As measured, undoped AgBiOSe (P4/nmm) has a band gap of 0.95 eV (powder, diffuse reflectance). A neutral Bi vacancy in AgBiOSe (P4/nmm) (32-atom cell) was studied in GGA-PBEsol, where its computed widest gap near the Fermi level equals 0.555 eV and its computed gap between filled and empty levels equals 0.000 eV.
Within HSE, rhombohedral indium gallium aluminum sulfide (InGaAl2S6) (#146) is found to have a computed widest gap near the Fermi level of 2.637 eV and a computed gap between filled and empty levels of 2.637 eV.
monoclinic Cd6SSe3Te2 (#8) was studied in optPBE-vdW, where its computed widest gap near the Fermi level equals 0.458 eV and its computed gap between filled and empty levels equals 0.458 eV.
A neutral Al vacancy (site 1 of 3) in InAl3N3P (Pm) (32-atom cell) was studied in HSE, where its computed widest gap near the Fermi level equals 0.468 eV, its computed gap between filled and empty levels equals 0.234 eV, its net spin moment of the cell equals 1 μB and its largest spin moment on one atom equals 0.551 μB.
A substitutional germanium impurity at the tin site (GeSn) in trigonal hafnium tin platinum sulfide (HfSnPtS6) (#156) (substituted fraction x = 1/4) was studied in r2SCANh, where its computed widest gap near the Fermi level equals 1.447 eV and its computed gap between filled and empty levels equals 1.447 eV.
A neutral Cd-on-Zn antisite (next to 4 S) in Cd4Zn2S5Te (P3m1) (36-atom cell) was studied in r²SCAN, where its computed widest gap near the Fermi level equals 0.705 eV and its computed gap between filled and empty levels equals 0.705 eV.
MgCdZn2O4 (I-4) was studied in PBE0, where its computed widest gap near the Fermi level equals 3.171 eV and its computed gap between filled and empty levels equals 3.171 eV.
Within r2SCAN50, trigonal CdBeSSe (#156) is found to have a computed widest gap near the Fermi level of 4.424 eV and a computed gap between filled and empty levels of 4.424 eV.
Measurements on GaS (3-layer polytype, R-3m) find a band gap of 2.55 eV (film, room-temperature photoluminescence). Within HSE06+D3, Al substituting for Ga in GaS (R-3m) (25% Al) is found to have a computed widest gap near the Fermi level of 2.382 eV and a computed gap between filled and empty levels of 2.382 eV.
Within LDA, a neutral tellurium vacancy (VTe) (site 6 of 7) in rhombohedral cadmium zinc telluride (Cd3Zn4Te7) (#160) (periodic cell with 42 atoms) is found to have a computed widest gap near the Fermi level of 0.750 eV and a computed gap between filled and empty levels of 0.750 eV.
A neutral selenium-on-sulfur antisite defect (SeS) in orthorhombic Cd3S2Se (#71) (periodic cell with 30 atoms) was studied in HSE, where its computed widest gap near the Fermi level equals 0.669 eV and its computed gap between filled and empty levels equals 0.669 eV.
A neutral Cd interstitial in MgCd2ZnSe4 (P-42m) (32-atom cell) was studied in HSE, where its computed widest gap near the Fermi level equals 1.273 eV and its computed gap between filled and empty levels equals 1.156 eV.